Within HSE06 hybrid DFT, TlTaS3 in Pna21 is found to have a calculated least direct gap of 2.14 eV. In experiments on TlTaS3 (chain structure of edge-sharing double octahedra, Pnma), the band gap is 0.78 eV (powder, optical measurement).
orthorhombic HgAgSBr in Pmma was studied in HSE06 hybrid DFT, where its calculated least direct gap equals 2.74 eV.
Within HSE06 hybrid DFT, triclinic Li4TeO5 in P-1 is found to have a calculated least direct gap of 5.22 eV, a calculated band gap with spin-orbit coupling of 5.07 eV, a density of 4.28 g/cm³ and an energy above competing phases of -34 meV/atom.
monoclinic Ga2Fe3Ag5S10 in Pm was studied in r2SCAN+rVV10, where its calculated least direct gap equals 0.83 eV.
Within HSE06 hybrid DFT, Rb7Br9 in P2/m is found to have a calculated least direct gap of 3.17 eV.
orthorhombic BeHF in Cmce was studied in r2SCAN+rVV10, where its calculated least direct gap equals 6.31 eV.
monoclinic Ca2BaF6 in C2/c was studied in HSE06 hybrid DFT, where its calculated least direct gap equals 8.94 eV.
trigonal WCdRa2O6 in P-3m1 was studied in r2SCANh, where its calculated least direct gap equals 4.20 eV, its density equals 8.00 g/cm³ and its energy above competing phases equals 206 meV/atom.
Within r2SCANh, monoclinic CuMnO5P in C2/c is found to have a calculated least direct gap of 1.56 eV and a density of 4.41 g/cm³.
trigonal Au2AgKS2 in P-3m1 was studied in HSE06 hybrid DFT, where its calculated least direct gap equals 2.19 eV.
orthorhombic lithium tetrafluoroborate (LiBF4) in C2221 was studied in HSE06 hybrid DFT, where its calculated least direct gap equals 10.71 eV.
Within HSE06 hybrid DFT, tetragonal AlGaCdTe4 in I-4 is found to have a calculated least direct gap of 2.12 eV.